Simulation summary

Crystal, Symmetry, observed, Theory, Result
ScCo2Pb, Fm-3m, -, PBEsol, total magnetic moment per atom 0.27 Bohr magnetons per atom
FeGa, Pm-3m, -, r2SCAN+rVV10, density of electronic states g(E) within roughly 0.2 eV on either side of the Fermi level 0.985 states/eV per atom; average Fermi velocity 3.661 10⁵ m/s; degree of spin polarisation around EF -72.22 %; highest spin magnetic moment among all atomic sites 2.400 Bohr magnetons
Na2ZnOTe, P4/mmm, -, PBEsol, lowest Γ-point phonon frequency excluding acoustic modes (imaginary reported as negative) -58.77 1/cm; 589 nm reflectivity 24.30 %; n at 589 nm 2.743; optical constant k at λ = 589 nm 0.695; n at 193 nm 1.633; optical constant k at λ = 193 nm 1.497
fergusonite LuTaO4, C2/c, LuTaO4 (P2/c): volume 11.92 Å³/atom (diffraction), PET-OMAD-S (machine-learned potential), V/N 11.8 Å^3/atom
Al4SbPBi2, I-4, -, PBEsol, E_form -0.09 eV per atom
ordered Ga0.75Al0.25Sb, P3m1, -, PET-OMAD-S (machine-learned potential), average lattice thermal conductivity at room temperature 22.69 W/m·K; κph(300 K) perpendicular to the c axis 24.02 W/m·K; lattice thermal conductivity in the c direction at room temperature 20.01 W/m·K; lattice thermal conductivity (κxx + κyy + κzz)/3 at room temperature with one isotope per element 23.06 W/m·K
Nb2AlC, R-3m, -, PET-MAD-S 1.6 (machine-learned potential), V/N 14.6 Å^3/atom
MgZn2SSe2, P3m1, -, PBEsol, V/N 18.1 Å^3/atom